Compound & Symmetry & Theory & Remark & Calculated bandgap energy [eV] & observed \\
\hline
Na2MgC4 & P-4m2 & DD-r²SCANH & - & 7.48 & - \\
YCuGeH & P-3m1 & r²SCAN & - & 0.00 & - \\
cubic Mg$_4$O$_{13}$S$_3$ & P-43m & HSE06 & - & 6.84 & - \\
BaPa2O6 & P-3m1 & r²SCAN & - & 3.57 & - \\
Ge2Sb2TeI5 & P3m1 & r²SCAN+rVV10 & - & 0.38 & - \\
Al4AsP3 & I-42m & HSEsol & - & 1.97 & - \\
monoclinic BBO & C2 & HSE06 & - & 6.39 & BaB2O4 (R3c): optical gap = 6.43 eV \\
Ra9Pr4W11O48 & P1 & r²SCAN & 4f levels left out & 3.92 & - \\
rhombohedral AlMg$_2$O$_6$Ta & R3 & DD-RSH-CAM with spin-orbit coupling & - & 7.91 & - \\
orthorhombic B$_2$BeN$_2$O & Cmc2$_1$ & r²SCAN & - & 6.87 & - \\
trigonal Ba$_2$IrN$_2$Rh & P-3m1 & HSE06 & - & 0.62 & - \\
hexagonal thallium cobalt trichloride & P6$_3$/mmc & r²SCAN+rVV10 & - & 1.57 & - \\